## O2 Zr1 [C2/m]
r2SCAN0 results
calculated band gap: 7.27 eV
expt.: O2 Zr1 (phase not stated): band gap 5.6 eV (nominal reported gap)

## In1 Ni3 Sb2 Y3 [Imm2], (1 0 0)-oriented surface, no spin
r²SCAN results
electron work function: 3.51 eV

## In8Sn2O15 [C2/c], (201) surface
r²SCAN results
surface energy γ: 0.55 J m-2

## In6 O12 Pb1 Tl1 [R-3]
r²SCAN results
calculated band gap: 0.00 eV

## Mg1 P2 Si5 [P-4m2]
HSE06 results
calculated min. direct gap: 0.88 eV

## CsNbO2F2 [I4/mcm]
r²SCAN results
calculated band gap: 3.10 eV

## KGeO(PO4) [Pna21]
r²SCAN results
magnetization M: 0.00 Bohr magnetons per atom

## ScC6As [P63mc]
r²SCAN results
rigidity modulus: 8 GPa
Young's modulus: 22 GPa

## Ag1 Te4 [R-3m]
G₀W₀@r2SCAN results
hot-electron lifetime at 2 eV (G0W0): 5.7 fs
electron λ_inel (2 eV, G₀W₀): 3.4 nm
electron λ_inel (5 eV, G₀W₀): 2.0 nm
quasihole lifetime at 2 eV from one-shot GW: 5.7 fs
hot-hole inelastic mean free path λh at 2 eV from one-shot GW: 5.1 nm

## Ca4 O9 Ta2 [P-3c1]
r²SCAN results
formation energy per atom: -3.33 eV per atom

## MgPdF6 [R-3]
r²SCAN results
cell volume per atom: 12.0 A^3/atom
expt.: volume 12.06 Å³/atom (diffraction)

## As1 K3 Li1 Na2 P17 [P1]
HSE06 results
calculated band gap: 2.31 eV

## Cr12 Cs5 Ni8 O48 Tl3 [R3]
r2SCAN+U results
cell volume per atom: 14.7 A^3/atom

## RbNaAl2Te4 [C2/c]
HSE06 results
calculated min. direct gap: 2.70 eV

## Ca5 In2 P6 [Pbam]
r²SCAN results
mass density: 3.36 g/cm³
cohesive energy: 3.82 eV per atom

## Cu14Zn9Si3 [R3m]
r²SCAN results
cell volume per atom: 12.4 A^3/atom

## Ga2 Nb3 Tc4 [I4/mmm]
r²SCAN results
remark: the magnetic order is undecided
largest site-resolved magnetic moment: 0.48 Bohr magnetons
saturation magnetic polarisation Js: 0.09 T
unsigned degree of spin polarisation at EF: 26 %
energetic preference for ferromagnetism over the lowest-lying alternative ordering: -0.2 meV per magnetic atom

## Al4 As3 Sb1 [Pmn21]
an optimally tuned hybrid with spin-orbit coupling results
calculated band gap: 2.10 eV

## Ba1 Si1 Sr1 [Pnma]
r²SCAN results
formation energy per atom: -0.47 eV per atom

## In2 O6 Te1 [P42/mnm]
r²SCAN results
cell volume per atom: 12.4 A^3/atom

## F2 Sr1 [P63/mmc]
HSE06+D3 results
calculated band gap: 6.87 eV

## As3 Ru1 [Im-3]
r²SCAN results
remark: the magnetic order is undecided
largest site-resolved magnetic moment: 0.11 Bohr magnetons
saturation magnetic polarisation Js: 0.03 T
unsigned degree of spin polarisation at EF: 9 %
energetic preference for ferromagnetism over the lowest-lying alternative ordering: 1 meV per magnetic atom

## La2GaAlO6 [R-3]
HSE06 results
calculated band gap: 5.76 eV

## MgPo [R-3m], (01-12) surface
r²SCAN results
remark: perhaps lowered by a distortion
surface energy γ: 0.37 J m-2

## Cs1 F6 Fe1 [Cmmm], wavelength: 193
HSE06 with independent particles results
α_HSE06(193 nm): 63.14 per μm
electronic contribution to the relative permittivity from HSE06 bands at the independent-particle level: 2.89
Vd (HSE06 bands): 15.8

## ZnMn2WN4 [Pmn21]
r²SCAN results
largest site-resolved magnetic moment: 3.77 Bohr magnetons
saturation magnetic polarisation Js: 0.00 T
energetic preference for ferromagnetism over the lowest-lying alternative ordering: -194 meV per magnetic atom

## Cs2MgGeTe4 [C2]
r2SCAN+rVV10 results
κL along a at 300 K (BTE, r2SCAN): 0.38 W/mK
lattice thermal conductivity along the b axis at 300 K (BTE, r2SCAN): 0.35 W/mK
lattice contribution to the c-axis thermal conductivity at 300 K from Boltzmann transport theory at the r2SCAN level: 0.59 W/mK
phonon mean free path at which the normalized cumulative κL reaches 0.5 (BTE with r2SCAN, T = 300 K): 7.4 nm
lattice contribution to the thermal conductivity at 300 K (directional average, single isotope per element, r2SCAN + BTE): 0.44 W/mK
4ph scattering rate Γ_4ph normalised by the total rate for heat-carrying modes at 300 K (BTE with r2SCAN force constants): 16.3 %

## B2 Mg2 Si1 [P-6m2]
r2SCAN, from the optical spectrum results
Drude plasma energy ħω_p: 6.54 eV

## Mg9 Na7 Sr8 [P-3m1]
r2SCAN, at 300 K with vibrations results
mean atomic volume at T = 300 K (r²SCAN, lattice vibrations included): 36.66 A^3/atom

## K1 N3 O10 Ti1 [P21]
r2SCAN+rVV10 results
incompressibility: 19 GPa

## Cl8 S14 Sn4 W7 [P3]
r2SCAN+rVV10 with independent particles and HSE06's gap results
difference in optical absorption threshold between polarizations: 0.03 eV
IPA optical dielectric constant: 7.33
photovoltaic efficiency limit for an absorber thickness of 500 nm: 15.8 %
absorption coefficient at 589 nm: 0.00 per μm

## Ta2WCN2 [P3m1]
r2SCAN, with independent particles results
imaginary part of the film's refractive index at 365 nm: 1.91
film refractive index at 365 nm: 4.03